{"formula": "orthorhombic Ba2LaCu3O7 (La-123)", "sg": "Pmmm", "case": "uniaxially strained by +3% along [001], zero transverse strain", "xc": "PBE+D3(BJ)", "remark": "doubtful", "D(E) averaged from about 0.4 eV below to about 0.4 eV above EF [states/eV per atom]": 0.352}
{"formula": "rhombohedral SrSi2 (strontium disilicide)", "sg": "R-3m", "xc": "DFT-PBEsol", "atomic volume [Å3/atom]": 23.5, "observed": "SrSi2 (P4332): volume = 23.04 Å³/atom (diffraction)"}
{"formula": "Rb2AgInCl6 double perovskite", "sg": "Fm-3m", "case": "biaxial ε∥ = -0.5%, (001) plane", "xc": "DFT-PBEsol", "atomic volume [Å3/atom]": 27.2}
{"formula": "Pb3BPO3", "sg": "P63/mmc", "xc": "SevenNet-0 (machine-learned potential)", "ΔHf [eV/atom]": -1.15}